Relaxed structures from a DFT study of Mo on Zr's site in PbZrO3 (Pbam)

They can include metastable forms and reference structures, such as a clean host or a free molecule. Learned potentials proposed many of the starting structures, and made any amorphous part.

A periodic cell (1 Mo, 48 O, 16 Pb and 15 Zr atoms, net moment 2 μB), relaxed in DD-RSH-CAM with forces of up to 0.22 eV/Å left:
80
Lattice="-5.9157 0 8.2202 5.9157 0 8.2202 0 11.8259 0" pbc="T T T"
O 0.243 2.931 1.873
O -0.193 8.985 1.871
O 0.024 5.873 2.148
Zr -1.345 7.28 2.052
O 0.019 0.047 2.342
Pb -1.833 4.327 4.022
Pb 1.851 7.331 4.033
O -1.305 1.816 4.107
O 1.617 4.2 4.063
O -1.641 7.671 4.102
O 1.295 10.059 4.105
Pb 1.078 1.506 4.171
Pb -1.071 10.231 4.15
O -0.001 0.013 5.835
O 2.926 5.923 5.843
O -2.981 5.934 5.907
O -2.973 0.012 6.051
O 2.939 0.02 6.059
O -0.015 5.898 6.071
Zr -1.562 1.438 6.165
Zr 4.367 1.427 6.171
Zr 1.403 4.482 6.155
Zr -1.415 7.336 6.163
Zr -4.366 10.381 6.164
Zr 1.558 10.373 6.158
O 0.215 2.815 6.32
O 3.182 3.111 6.251
O -3.15 8.753 6.324
O -0.217 9.013 6.316
O -2.762 3.086 6.364
O 2.777 8.762 6.388
O -1.203 1.313 8.22
O 4.7 1.407 8.232
Pb -4.776 1.704 8.25
Pb 1.111 1.656 8.218
Pb -1.871 4.293 8.245
O 1.762 4.542 8.213
O -1.758 7.221 8.22
O 4.173 7.197 8.216
Pb -4.088 7.523 8.227
Pb 1.857 7.556 8.248
Pb 4.797 10.133 8.222
Pb -1.131 10.175 8.225
O -4.716 10.512 8.218
O 1.185 10.521 8.218
Pb 4.117 4.274 8.258
O -4.206 4.619 8.255
O 0.199 2.821 10.099
O -2.799 3.071 10.112
O -3.165 8.732 10.089
O 2.755 8.747 10.093
O -0.208 8.982 10.094
O 3.195 3.116 10.153
Zr -1.547 1.432 10.284
Zr 4.362 1.411 10.291
Mo -4.426 4.424 10.281
Zr 1.396 4.477 10.281
Zr -1.406 7.345 10.278
Zr -4.362 10.387 10.278
Zr 1.552 10.394 10.277
O 2.95 0.017 10.37
O -0.008 5.905 10.365
O -2.944 11.814 10.386
O -3.031 5.903 10.519
O 2.957 5.912 10.548
O -0.025 11.805 10.585
O -1.303 1.789 12.332
O 1.644 4.145 12.331
Pb 1.905 7.468 12.294
O -1.682 7.653 12.312
O 1.3 10.043 12.323
Pb -1.074 10.317 12.312
Pb 1.082 1.569 12.391
Pb -1.884 4.307 12.404
O -0.021 11.816 14.064
O -0.039 5.884 14.264
Zr 1.417 4.501 14.376
Zr -1.423 7.346 14.361
O 0.228 2.814 14.534
O -0.2 8.98 14.564

A periodic cell (1 Mo, 48 O, 16 Pb and 15 Zr atoms, charge -1, net moment 3 μB), relaxed in DD-RSH-CAM with forces of up to 0.23 eV/Å left:
80
Lattice="-5.9157 0 8.2202 5.9157 0 8.2202 0 11.8259 0" pbc="T T T"
O 0.191 2.775 1.9
O -0.183 8.981 1.855
Zr -1.352 7.293 2.062
O 0.01 5.912 2.189
O -0.02 11.802 2.363
Pb 1.08 1.627 4.036
Pb -1.849 4.355 4.045
Pb 1.852 7.318 4.014
O -1.305 1.794 4.109
O 1.627 4.146 4.146
O -1.651 7.687 4.11
O 1.3 10.041 4.107
Pb -1.065 10.303 4.123
O 2.933 5.934 5.85
O -2.971 5.922 5.87
O -0.021 11.805 5.853
O -2.971 0.005 6.035
O 2.95 0.007 6.06
O -0.02 5.9 6.07
Zr 1.553 10.386 6.149
Zr -1.547 1.425 6.157
Zr 4.363 1.43 6.167
Zr 1.397 4.482 6.17
Zr -1.415 7.346 6.161
Zr -4.366 10.382 6.169
O -2.748 3.076 6.331
O 3.183 3.106 6.31
O -3.159 8.744 6.339
O -0.202 8.992 6.347
O 0.208 2.816 6.354
O 2.781 8.771 6.403
O -1.201 1.292 8.218
O 4.7 1.34 8.211
Pb 1.115 1.642 8.213
Pb -1.897 4.276 8.214
O -4.202 4.559 8.184
O 1.781 4.578 8.229
O -1.757 7.221 8.221
O 4.166 7.186 8.219
Pb 1.856 7.566 8.232
Pb -1.119 10.178 8.219
Pb 4.795 10.16 8.233
O -4.714 10.52 8.218
O 1.191 10.536 8.219
Pb -4.769 1.751 8.268
Pb 4.109 4.289 8.257
Pb -4.081 7.514 8.258
O 0.2 2.822 10.083
O -2.785 3.055 10.1
O 3.182 3.105 10.124
O -3.163 8.744 10.081
O 2.747 8.747 10.09
O -0.21 9.003 10.092
Zr -1.542 1.43 10.281
Zr 4.38 1.433 10.271
Mo -4.418 4.437 10.287
Zr 1.398 4.474 10.282
Zr -1.4 7.34 10.285
Zr -4.366 10.39 10.281
Zr 1.553 10.4 10.277
O -2.96 0.001 10.385
O 2.952 0.007 10.377
O 0.009 5.915 10.379
O 2.961 5.904 10.574
O -2.976 5.966 10.569
O -0.019 11.811 10.589
O -1.314 1.785 12.326
O 1.654 4.123 12.318
Pb 1.904 7.47 12.302
O -1.658 7.697 12.324
O 1.302 10.035 12.327
Pb -1.072 10.305 12.311
Pb 1.078 1.558 12.403
Pb -1.925 4.322 12.369
O -0.015 11.814 14.049
O -0.03 5.903 14.258
Zr 1.405 4.5 14.367
Zr -1.424 7.357 14.366
O 0.213 2.812 14.509
O -0.202 8.994 14.575

A periodic cell (1 Mo, 48 O, 16 Pb and 15 Zr atoms, charge -2, net moment 2 μB), relaxed in DD-RSH-CAM with forces of up to 0.11 eV/Å left:
80
Lattice="-5.9157 0 8.2202 5.9157 0 8.2202 0 11.8259 0" pbc="T T T"
O 0.164 2.81 1.933
O -0.152 8.922 1.891
O -0.018 5.874 1.978
Mo 1.496 4.42 2.099
Zr -1.353 7.304 2.093
O -0.021 11.794 2.199
O -1.264 1.784 4.113
Pb 1.136 1.82 4.146
Pb -1.629 4.163 4.149
O -1.678 7.412 4.102
O 1.285 10.066 4.096
O 1.011 4.166 4.167
Pb 1.852 7.686 4.17
Pb -1.087 10.304 4.347
O -0.036 11.749 5.881
O 3.094 3.052 5.969
O -3.13 8.796 6.028
O 2.77 8.761 6.047
O -2.95 11.815 6.024
Zr 1.432 4.521 6.149
O 2.954 5.895 6.089
O 3.014 11.807 6.071
Zr -1.521 1.429 6.203
Zr 4.363 1.496 6.174
O -2.729 3.066 6.193
Zr -1.437 7.301 6.182
O -0.222 9.008 6.172
Zr -4.36 10.399 6.195
Zr 1.584 10.418 6.179
O 0.219 2.743 6.313
O -2.955 5.902 6.344
O -0.02 5.91 6.28
O -1.216 1.373 8.216
O 4.592 1.515 8.2
Pb 1.168 1.829 8.227
O 1.704 4.203 8.209
O -4.272 4.26 8.207
Pb -1.927 4.342 8.249
O 4.22 7.582 8.198
O -1.682 7.668 8.202
Pb -1.124 10.026 8.239
O 1.278 10.337 8.206
O -4.67 10.36 8.198
Pb -4.702 1.884 8.323
Pb 4.795 9.995 8.268
Pb 4.147 4.368 8.54
Pb -4.103 7.343 8.486
Pb 1.833 7.454 8.486
O -2.946 5.95 9.94
O 2.967 5.903 9.983
O 0.189 2.843 10.139
O -2.851 2.949 10.094
O -0.168 8.967 10.126
O 0.06 5.965 10.16
Zr -1.536 1.394 10.258
Zr 4.412 1.386 10.262
O 3.211 3.131 10.261
Zr 1.396 4.462 10.325
Zr -1.394 7.353 10.283
O -3.19 8.709 10.277
O 2.717 8.7 10.269
Zr -4.389 10.428 10.281
Zr 1.528 10.451 10.273
O -2.925 11.769 10.317
O 2.957 0.006 10.355
O 0.003 11.797 10.525
O -1.289 1.744 12.291
Pb -1.827 4.27 12.327
O 1.716 4.366 12.325
O -1.664 7.432 12.298
O 1.283 10.056 12.31
Pb 1.84 7.734 12.386
Pb 1.075 1.588 12.465
Pb -1.093 10.344 12.471
O 0.001 0.007 14.002
O 0.244 2.782 14.429
Zr 1.403 4.529 14.351
Zr -1.435 7.319 14.383
O -0.245 9.044 14.404
O 0.028 5.968 14.452

A periodic cell (1 Mo, 48 O, 16 Pb and 15 Zr atoms, charge -3, net moment 3 μB), relaxed in DD-RSH-CAM:
80
Lattice="-5.9157 0 8.2202 5.9157 0 8.2202 0 11.8259 0" pbc="T T T"
O -0.154 9.002 1.929
Mo 1.434 4.376 2.044
Zr -1.344 7.332 2.044
O 0.221 2.703 2.158
O -0.035 5.864 2.16
O -0.045 11.765 2.296
Pb -1.827 4.483 3.949
Pb 1.925 7.446 3.874
Pb -1.03 10.337 4.004
O -1.374 1.647 4.145
Pb 1.108 1.681 4.077
O 1.732 4.2 4.121
O -1.558 7.702 4.063
O 1.298 10.108 4.1
O -2.922 5.933 5.6
O 2.992 5.896 5.962
O -0.031 11.773 5.952
O -2.96 0.007 6.137
O 2.957 0.039 6.1
O -0.029 5.897 6.077
Zr -1.377 7.421 6.122
O -3.098 8.735 6.127
Zr 1.57 10.415 6.124
Zr -1.539 1.421 6.173
O 0.274 2.777 6.209
O 3.253 3.132 6.207
Zr -4.417 4.454 6.213
Zr 1.404 4.527 6.177
Zr -4.314 10.345 6.176
O -0.124 8.978 6.334
O -2.791 3.057 6.443
O 2.831 8.799 6.37
O -1.106 1.26 8.217
O 4.696 1.593 8.211
Pb 1.158 1.721 8.173
O -5.004 4.048 8.226
Pb 4.281 4.203 8.229
O 1.686 4.417 8.214
Pb -1.877 4.471 8.213
O 4.232 7.297 8.208
O -1.645 7.357 8.201
Pb 1.897 7.659 8.192
Pb 4.876 10.094 8.19
Pb -1.062 10.231 8.197
O -4.662 10.473 8.209
O 1.23 10.493 8.206
Pb -4.712 1.809 8.294
Pb -4.012 6.907 8.323
O -2.847 3.024 10.005
O 2.816 8.794 10.045
O -0.113 8.974 10.077
Zr -1.54 1.455 10.242
O 0.272 2.752 10.229
O 3.22 3.124 10.175
Zr -4.312 10.38 10.234
O -2.974 0.043 10.319
O 2.95 0.031 10.308
Zr 4.391 1.436 10.301
Zr 1.41 4.483 10.251
Zr -1.333 7.395 10.264
O -3.043 8.815 10.346
Zr 1.57 10.413 10.281
O 0.032 5.92 10.371
O -3.047 6.045 10.381
O -0.077 11.736 10.512
O 2.973 5.91 10.562
O -1.376 1.709 12.291
Pb 1.149 1.724 12.332
O 1.691 4.099 12.311
O -1.61 7.561 12.327
O 1.314 10.123 12.318
Pb -1.022 10.404 12.33
Pb 1.917 7.442 12.396
Pb -1.882 4.288 12.521
O -0.058 11.745 14.127
O 0.243 2.763 14.249
O 0.072 5.917 14.309
Zr -1.483 1.411 14.364
Zr -1.371 7.335 14.356
O -0.156 8.973 14.512

A periodic cell (1 Mo, 48 O, 16 Pb and 15 Zr atoms, charge -4, net moment 2 μB), relaxed in DD-RSH-CAM with forces of up to 0.12 eV/Å left:
80
Lattice="-5.9157 0 8.2202 5.9157 0 8.2202 0 11.8259 0" pbc="T T T"
O -0.153 2.977 1.599
O -0.117 8.897 1.932
O -0.103 5.883 2.044
Zr -1.409 7.397 2.013
Mo 1.363 4.439 2.078
O -0.106 11.631 2.083
Pb 1.668 2.219 3.891
Pb -1.473 4.811 4.047
O -1.442 1.402 4.073
Pb 1.762 7.128 4.078
O -1.615 7.272 4.146
O 1.29 10.205 4.109
Pb -1.031 10.628 4.121
O 0.856 4.731 4.18
O 2.949 5.862 5.816
Zr -1.455 1.509 6.13
O -2.888 5.763 6.084
Zr 1.619 10.296 6.144
O -0.108 11.618 6.084
O 3.072 11.692 6.129
Zr 4.31 1.453 6.188
Zr 1.47 4.456 6.196
O -3.156 8.685 6.213
Zr -4.345 10.412 6.206
O -2.887 11.757 6.157
O 0.028 5.962 6.348
Zr -1.412 7.355 6.257
O 2.757 8.668 6.252
O -0.165 8.918 6.32
O 0.166 2.84 6.364
O -2.832 2.933 6.396
O 3.075 2.931 6.804
Pb -1.098 10.465 7.929
O 4.731 1.076 8.17
O -1.205 1.174 8.195
Pb -4.722 1.872 8.217
Pb -1.906 4.302 8.187
O -4.23 4.367 8.225
O 1.692 4.757 8.238
O 4.099 7.237 8.203
O -4.626 10.303 8.223
O 1.257 10.386 8.209
Pb 1.356 1.696 8.271
O -1.837 7.248 8.279
Pb 1.726 7.313 8.251
Pb -4.143 7.628 8.35
Pb 4.164 4.375 8.444
Pb 4.76 10.512 8.476
O 0.172 2.846 9.97
O 2.965 2.902 9.952
O -2.732 2.988 10.06
O -3.161 8.717 10.15
Zr -1.425 1.385 10.214
O 0.064 6.012 10.235
Zr 1.523 10.371 10.242
O 3.038 11.711 10.165
Zr 4.383 1.485 10.275
Zr 1.378 4.488 10.328
Zr -1.395 7.407 10.317
O 2.771 8.662 10.308
O -0.127 8.939 10.26
Zr -4.294 10.405 10.323
O -2.885 11.803 10.34
O 3.013 5.766 10.411
O 0.101 11.821 10.501
O -3.034 5.869 10.625
Pb -1.896 4.272 12.186
O -1.206 1.703 12.321
O 1.494 4.128 12.342
O -1.651 7.623 12.331
Pb 1.854 7.69 12.344
O 1.393 10.062 12.337
Pb 1.111 1.598 12.519
Pb -1.045 10.213 12.494
O 0.057 11.796 14.088
Zr 1.42 4.531 14.348
O -0.177 8.964 14.334
O 0.023 5.939 14.409
Zr -1.429 7.361 14.38
O 0.175 2.773 14.525

A periodic cell (1 Mo, 48 O, 16 Pb and 15 Zr atoms, charge -2, net moment 2 μB), relaxed in DD-RSH-CAM with forces of up to 0.12 eV/Å left:
80
Lattice="-5.9157 0 8.2202 5.9157 0 8.2202 0 11.8259 0" pbc="T T T"
O 0.206 2.759 1.979
O 0.063 5.978 2.083
Zr -1.405 7.274 2.052
O -0.219 9.008 2.069
O -0.014 11.789 2.354
Pb 1.774 7.356 3.692
Pb 1.153 1.768 3.887
Pb -1.752 4.161 3.949
Pb -1.044 10.292 3.95
O -1.268 1.756 4.112
O 1.274 4.264 4.135
O -1.69 7.439 4.137
O 1.297 10.104 4.116
O -0.058 11.74 6.03
O -2.982 0.011 6.079
Zr 1.459 4.445 6.104
Zr -1.381 7.341 6.143
Zr 1.577 10.409 6.118
O 3.011 11.79 6.079
Zr -1.502 1.393 6.166
Zr 4.338 1.462 6.18
O -2.73 3.087 6.241
O -3.179 8.723 6.2
Zr -4.389 10.427 6.178
O 3.033 2.989 6.344
O 2.8 8.783 6.344
O -0.134 8.932 6.331
O 0.135 2.86 6.392
O -2.939 5.896 6.424
O -0.005 5.897 6.352
O 2.889 5.971 6.46
Pb -1.835 4.362 7.927
Pb 1.785 7.424 7.97
Pb -4.059 7.481 8.058
Pb -1.085 10.162 8.077
O -1.288 1.363 8.24
O 4.695 1.426 8.22
Pb 1.186 1.837 8.18
Pb -4.741 1.898 8.211
O -4.249 4.255 8.196
O -1.72 7.565 8.228
O 4.306 7.571 8.245
Pb 4.727 9.94 8.185
O -4.673 10.327 8.227
O 1.228 10.416 8.236
O 1.655 4.256 8.292
Pb 3.97 4.373 8.338
O 0.214 2.768 10.147
Zr 4.378 1.382 10.235
O 3.024 5.818 10.172
O 0.084 6.056 10.177
Zr -1.387 7.389 10.246
O -0.239 9.074 10.239
Zr -1.529 1.446 10.256
O 3.196 3.061 10.264
Mo -4.428 4.447 10.284
Zr 1.322 4.502 10.338
O -3.221 8.705 10.275
Zr -4.354 10.409 10.266
Zr 1.537 10.383 10.251
O -2.83 3.016 10.373
O -2.953 5.962 10.395
O 2.753 8.752 10.355
O -2.928 11.799 10.393
O 2.963 11.798 10.396
O 0 11.823 10.693
Pb -1.667 4.282 12.102
O 1.794 4.365 12.343
O -1.668 7.504 12.325
Pb 1.847 7.716 12.262
Pb -1.097 10.331 12.27
Pb 1.05 1.493 12.367
O -1.302 1.798 12.356
O 1.301 10.032 12.351
O 0.014 0.007 14.037
Zr 1.381 4.501 14.347
Zr -1.447 7.354 14.333
O -0.009 5.932 14.368
O 0.197 2.834 14.456
O -0.2 8.986 14.495

A periodic cell (1 Mo, 48 O, 16 Pb and 15 Zr atoms, charge -4), relaxed in DD-RSH-CAM with forces of up to 0.11 eV/Å left:
80
Lattice="-5.9157 0 8.2202 5.9157 0 8.2202 0 11.8259 0" pbc="T T T"
O -0.423 5.645 1.909
O -0.048 8.801 1.933
O 0.14 2.893 2.148
O -0.069 11.693 2.165
Pb -1.538 4.524 3.571
Pb 1.618 7.049 3.623
Pb 1.262 1.98 3.955
O -1.298 1.403 4.139
O 1.602 4.29 4.075
O -1.64 7.383 4.11
O 1.265 10.242 4.111
Pb -1.08 10.736 4.141
O 2.973 5.871 5.9
O -3.001 8.842 6.024
O -2.931 0.065 6.14
Zr 4.363 1.493 6.147
O 0.191 2.797 6.118
O 3.023 2.959 6.069
O -0.004 5.912 6.095
O -3.114 5.997 6.098
Zr 1.597 10.401 6.097
O 3.015 11.777 6.127
Zr -1.551 1.612 6.188
Zr 1.421 4.526 6.176
Zr -1.396 7.36 6.215
Zr -4.261 10.433 6.216
O -0.112 11.653 6.162
O -2.922 3.061 6.447
O 2.864 8.814 6.381
O -0.084 8.873 6.443
Pb 4.917 10.367 8.046
O -5.042 4.219 8.142
Pb -1.005 10.435 8.061
O -1.192 1.409 8.212
O 4.691 1.463 8.216
Pb -4.772 1.945 8.218
Pb 1.16 1.859 8.226
O 1.539 4.264 8.205
Pb 4.502 4.726 8.214
O 4.191 7.184 8.2
Pb 1.699 7.808 8.175
O 1.34 10.344 8.206
O -4.601 10.444 8.224
O -1.734 7.182 8.266
Pb -1.957 4.569 8.538
Pb -4.199 7.152 8.467
O -0.048 8.961 10.047
Mo -4.336 4.676 10.129
O 2.808 8.779 10.133
O 2.959 0.048 10.324
Zr -1.551 1.401 10.274
Zr 4.397 1.474 10.254
O 0.238 2.748 10.252
O -2.775 3.052 10.33
Zr 1.405 4.532 10.252
O 0.02 5.933 10.273
Zr -1.313 7.48 10.326
Zr 4.393 7.488 10.261
O -3.16 8.604 10.261
Zr -4.354 10.345 10.277
Zr 1.533 10.465 10.287
O -2.952 11.785 10.303
O -0.021 11.761 10.294
O 3.151 3.07 10.35
O 2.91 5.857 10.481
O -2.641 5.802 10.831
O -1.245 1.467 12.31
Pb 1.14 1.792 12.273
O 1.445 4.173 12.332
O -1.356 7.736 12.349
O 1.287 10.175 12.341
Pb -1.826 4.378 12.395
Pb -1.034 10.337 12.546
Pb 1.869 7.559 12.594
O 0.187 2.703 14.317
Zr 1.433 4.492 14.332
Zr -1.469 7.401 14.326
O -0.084 11.657 14.339
O -0.109 5.858 14.359
O -0.16 9.005 14.482

A periodic cell (1 Mo, 48 O, 16 Pb and 15 Zr atoms, charge -3, net moment 1 μB), relaxed in DD-RSH-CAM with forces of up to 0.11 eV/Å left:
80
Lattice="-5.9157 0 8.2202 5.9157 0 8.2202 0 11.8259 0" pbc="T T T"
O 0.038 5.993 2.034
Zr -1.41 7.338 2.027
O -0.247 9.063 2.048
O 0.125 2.95 2.182
O 0.013 11.804 2.228
Pb -1.515 4.335 3.573
Pb 1.352 1.921 3.778
Pb -1.091 10.329 3.792
O -1.412 1.65 4.109
O 1.666 4.231 4.08
Pb 1.881 7.387 4.069
O -1.663 7.457 4.124
O 1.28 10.175 4.097
O 2.987 5.894 5.931
Zr -1.511 1.538 6.119
Zr 1.394 4.511 6.148
O 0.045 5.954 6.074
O -3.015 8.813 6.125
Zr 1.561 10.418 6.084
O 2.989 11.785 6.148
O 0.223 2.794 6.18
O 3.186 3.055 6.209
Zr -1.462 7.341 6.194
O 2.752 8.738 6.241
Zr -4.285 10.39 6.206
O -0.052 11.714 6.291
O -2.868 11.803 6.266
O -2.989 5.835 6.359
O -0.132 8.897 6.384
O -2.903 2.968 6.478
Pb -1.158 10.402 7.844
Pb -4.644 1.827 7.977
Pb 1.115 1.787 8.137
O -4.906 4.091 8.118
Pb 4.248 4.106 8.112
Pb 1.725 7.797 8.091
Pb 4.877 10.143 8.078
O -1.182 1.45 8.225
O 4.684 1.665 8.192
O 1.654 4.316 8.194
O 4.21 7.52 8.204
O 1.388 10.182 8.228
O -4.651 10.345 8.234
Pb -1.944 4.546 8.33
O -1.654 7.24 8.299
Pb -4.228 6.973 8.468
Mo -4.275 4.552 10.077
Zr -1.521 1.389 10.24
Zr 4.452 1.406 10.244
O 3.229 3.099 10.189
Zr 1.426 4.539 10.24
Zr -4.295 10.341 10.236
Zr 1.532 10.444 10.249
O 0.245 2.81 10.277
O -2.867 2.91 10.312
Zr -1.368 7.43 10.307
O -3.195 8.629 10.277
O -0.11 8.97 10.346
O -2.894 11.74 10.286
O 0.074 11.823 10.35
O 3.061 11.77 10.314
O 3.033 5.84 10.387
O 0.015 5.927 10.378
O 2.765 8.726 10.353
O -2.837 5.914 10.862
Pb 1.143 1.739 12.2
Pb 1.898 7.709 12.249
O -1.269 1.51 12.295
O 1.7 4.171 12.288
Pb -1.877 4.399 12.339
O -1.61 7.724 12.392
Pb -1.026 10.177 12.393
O 1.339 10.157 12.359
O 0.232 2.711 14.235
Zr -1.501 1.384 14.312
Zr 1.442 4.461 14.289
O -0.039 5.853 14.285
Zr -1.389 7.325 14.389
O -0.188 9.017 14.429
O -0.012 11.741 14.372

A periodic cell (48 O, 16 Pb and 16 Zr atoms), relaxed in DD-RSH-CAM:
80
Lattice="-5.9157 0 8.2202 5.9157 0 8.2202 0 11.8259 0" pbc="T T T"
O 0.201 2.854 1.949
O -0.026 5.896 1.958
O -0.201 8.987 1.972
Zr 1.412 4.489 2.081
Zr -1.398 7.361 2.087
O -0.004 11.825 2.276
O -1.294 1.757 4.097
O 1.709 4.37 4.091
O -1.722 7.436 4.1
O 1.302 10.083 4.088
Pb -1.803 4.106 4.188
Pb 1.826 7.739 4.181
Pb -1.077 10.302 4.223
Pb 1.111 1.562 4.255
O 0.006 0.002 5.806
O -2.948 0 6.065
O 2.969 0.003 6.057
O -2.738 3.078 6.102
O 3.148 3.054 6.057
O -3.173 8.752 6.108
O 2.775 8.783 6.056
Zr -1.544 1.434 6.194
Zr 4.371 1.443 6.194
O 0.243 2.797 6.157
Zr 1.444 4.529 6.163
O -0.004 5.909 6.168
Zr -1.416 7.313 6.154
O -0.219 9.026 6.152
Zr -4.357 10.404 6.193
Zr 1.559 10.4 6.193
O 2.958 5.921 6.275
O -2.951 5.917 6.357
O -1.218 1.494 8.206
O 4.679 1.502 8.209
O -4.254 4.185 8.198
O 1.666 4.192 8.202
O -1.655 7.649 8.198
O 4.265 7.649 8.203
O -4.685 10.327 8.205
O 1.246 10.345 8.206
Pb -4.758 1.835 8.272
Pb 1.155 1.835 8.255
Pb -1.863 4.376 8.349
Pb -4.036 7.474 8.327
Pb -1.14 10.008 8.26
Pb 4.765 10.004 8.255
Pb 4.082 4.374 8.432
Pb 1.837 7.464 8.441
O -2.955 5.918 9.938
O 2.959 5.921 9.927
O 0.205 2.853 10.188
O -2.729 3.107 10.242
O 3.205 3.129 10.246
O 0.024 5.936 10.167
O -3.172 8.732 10.24
O 2.725 8.713 10.239
O -0.182 8.976 10.155
O -2.954 0.005 10.291
O 2.96 0.006 10.322
Zr -1.528 1.4 10.265
Zr 4.395 1.392 10.272
Zr 1.402 4.479 10.307
Zr -1.405 7.358 10.305
Zr -4.378 10.433 10.262
Zr 1.525 10.443 10.273
O 0.011 0.008 10.496
O -1.291 1.756 12.31
O 1.726 4.395 12.316
O -1.702 7.449 12.313
O 1.308 10.075 12.318
Pb 1.087 1.536 12.447
Pb -1.818 4.098 12.397
Pb 1.806 7.729 12.415
Pb -1.11 10.268 12.498
O 0.003 0 14.034
O 0.226 2.813 14.366
Zr 1.428 4.521 14.375
O 0.014 5.929 14.387
Zr -1.437 7.304 14.384
O -0.236 9.037 14.373

A periodic cell (1 Mo, 48 O, 16 Pb and 15 Zr atoms, charge -4, atomic moments summing to 1.9 μB), relaxed in r2SCAN with forces of up to 0.16 eV/Å left:
80
Lattice="-5.9157 0 8.2202 5.9157 0 8.2202 0 11.8259 0" pbc="T T T"
O -0.129 3.001 1.542
O -0.124 8.918 1.878
O 0.008 5.942 1.959
Zr -1.408 7.374 2.016
Mo 1.391 4.427 2.12
O -0.109 11.659 2.163
Pb 1.683 2.166 3.909
O -1.455 1.544 4.069
Pb -1.576 4.632 4.089
Pb 1.625 7.138 4.116
O 1.282 10.106 4.106
Pb -1.08 10.573 4.108
O 0.823 4.871 4.197
O -1.549 7.361 4.155
O 3.035 5.833 5.771
O -2.788 5.674 5.96
O -0.079 11.651 6.001
Zr -1.445 1.48 6.132
Zr 4.334 1.468 6.146
Zr 1.59 10.322 6.138
O 3.123 11.643 6.104
O -2.886 11.727 6.065
Zr 1.502 4.443 6.185
Zr -1.427 7.357 6.246
Zr -4.369 10.374 6.199
O 0.167 2.864 6.319
O -3.203 8.628 6.266
O 2.681 8.611 6.267
O -2.88 2.903 6.426
O 0.14 6.063 6.426
O -0.192 8.944 6.404
O 3.057 2.933 6.837
Pb -1.152 10.415 8.068
O 4.735 1.027 8.156
O -1.202 1.125 8.201
Pb -4.691 1.775 8.2
Pb -1.834 4.378 8.197
O 1.754 4.837 8.244
O 4.068 7.194 8.211
Pb 1.596 7.331 8.173
O -4.671 10.491 8.222
O 1.255 10.514 8.211
Pb 1.431 1.621 8.29
O -4.167 4.524 8.257
O -1.892 7.054 8.268
Pb 4.249 4.404 8.377
Pb -4.254 7.439 8.353
Pb 4.734 10.441 8.362
O 0.156 2.864 9.925
O 2.957 2.903 9.931
O -2.798 2.965 10.088
O -3.172 8.701 10.088
O -0.216 9.01 10.05
Zr -1.43 1.416 10.223
O 0.1 6.048 10.247
Zr 1.531 10.339 10.248
O 2.983 11.754 10.25
Zr 4.423 1.48 10.26
Zr 1.404 4.473 10.304
Zr -1.44 7.404 10.316
O 2.751 8.65 10.327
Zr -4.323 10.382 10.31
O -2.838 11.746 10.368
O 0.103 0.004 10.61
O 3.073 5.735 10.552
O -2.997 5.869 10.673
O -1.158 1.768 12.316
O 1.498 4.091 12.342
Pb -1.879 4.319 12.25
Pb 1.835 7.558 12.325
O -1.512 7.726 12.333
O 1.298 9.952 12.338
Pb 1.215 1.51 12.403
Pb -1.122 10.29 12.415
O 0.092 0.029 14.034
Zr 1.423 4.48 14.366
O 0.112 6.024 14.433
Zr -1.437 7.4 14.392
O -0.259 9.067 14.529
O 0.113 2.855 14.62
